DFT results

At the PBE0 level, layered perovskite strontium orthotitanate (remark: the highest of several in any direction) shows a LO phonon at Γ of 730 cm⁻¹.

At the MS2 level, Re2C (P63/mmc) shows a formation energy of 0.00 eV per atom.

According to vdW-DF3-opt2, titanium tin carbide MAX phase has a volume of 14.8 Å³ per atom.

At the rVV10 level, LiSn2As2 (R-3m) shows a volume of 24.8 Å³ per atom.

In experiments on WSe2 (P63/mmc), the smallest direct gap is 1.62 eV (300 K, piezoreflectance). At the OFR2 level, 2H-tungsten diselenide shows a calculated least direct gap of 1.54 eV.

Experiment gives MnTiO3 (R-3) a formation enthalpy of -1355.6 kJ/mol (298 K). At the PBE+U level, manganese titanate-I shows a formation energy of -2.90 eV per atom.

At the vdW-DF2 level, K3SmAs2S8 (C2/c) shows a formation energy of -1.01 eV per atom.

At the r2SCAN meta-GGA level, IrGe (Pnma) shows a cohesive energy of 5.84 eV per atom.

As measured, SiAs2 (Pa-3) has a volume of 18.21 Å³/atom (diffraction). According to revTPSS, cubic silicon diarsenide has a volume of 18.1 Å³ per atom.

In experiments on Sm2O3 (C2/m), the formation enthalpy is -1823 kJ/mol, or -3.779 eV/atom (powder, 298.15 K, assessed combustion and solution calorimetry). At the HSE06+D3 level, B-type samarium oxide shows a formation energy of -3.64 eV per atom.

At the r²SCAN+D3 level, hcp scandium (P63/mmc) shows a magnetic moment of 0.68 μB per atom.

According to vdW-DF-cx, B2 RuGa (Pm-3m) has a magnetic moment of 0.00 μB per atom.

As measured, PbCuAsS3 (Pmn21) has a = 7.634 Å (X-ray back-reflection, on the paper's own axes). At the r²SCAN+D3 level, seligmannite (PbCuAsS3) shows a lattice constant a of 7.590 Å, a lattice constant b of 8.051 Å and a lattice constant c of 8.770 Å.

As measured, FeGa3 (P42/mnm) has a Debye temperature of 382 K (single crystal, calorimetric, T^3 term of heat capacity below 3 K). At the rev-vdW-DF2 level, FeGa3 (iron trigallide) (P42/mnm) shows a longitudinal speed of sound of 5.30 km/s, a transverse speed of sound of 3.12 km/s and a Debye temperature of 407 K.

In the lab, Co2FeGa (Fm-3m) shows a volume of 11.80 Å³/atom (diffraction). At the vdW-DF2 level, Co2FeGa (Fm-3m) shows a volume of 12.6 Å³ per atom.

At the HSE06+D3 level, hafnium indium carbide MAX phase shows a formation energy of -0.87 eV per atom.

According to CAM-B3LYP, B1 lanthanum phosphide (on the r2SCAN structure) has a calculated band gap of 2.52 eV.

Experiment gives Cs2NaBiCl6 (Fm-3m) a = 10.843 Å (298 K, diffraction). According to PBE0, Cs2NaBiCl6 (Fm-3m) has a lattice constant a of 10.974 Å.

According to HSE06+D3, CoP3 (cobalt triphosphide) (Im-3) has an elastic constant C33 of 378 GPa, an elastic constant C44 of 135 GPa and an elastic constant C66 of 135 GPa.

In experiments on SiP (Cmc21), the volume is 20.64 Å³/atom (293 K, diffraction). At the PBE+D3 level, orthorhombic SiP (Cmc21) shows a volume of 19.6 Å³ per atom.

Measurements on Fe3O4 (Fd-3m) find an ordered moment of 4 μB (powder, for Fe, 298 K, A (tetrahedral) site, room temperature uncertain). At the optB88-vdW level, magnetite (iron(II,III) oxide) (Fd-3m) shows a spin moment of Fe of 3.38 μB.

Experiment gives GdRu2 (P63/mmc) a = 5.271, c = 8.904 Å (MgZn2 type). According to vdW-DF-cx, hexagonal Laves phase GdRu2 has a lattice constant a of 5.212 Å and a lattice constant c of 8.894 Å.

In the lab, ZrCo2 (Fd-3m) shows a = 6.935 Å (MgCu2 type). According to PBE+D3, cubic Laves phase ZrCo2 has a lattice constant a of 6.822 Å.

In experiments on V2AlC (P63/mmc), the bulk modulus is 201 GPa (MAX phase). According to r²SCANh, 211 MAX phase vanadium aluminum carbide has a bulk modulus of 195 GPa.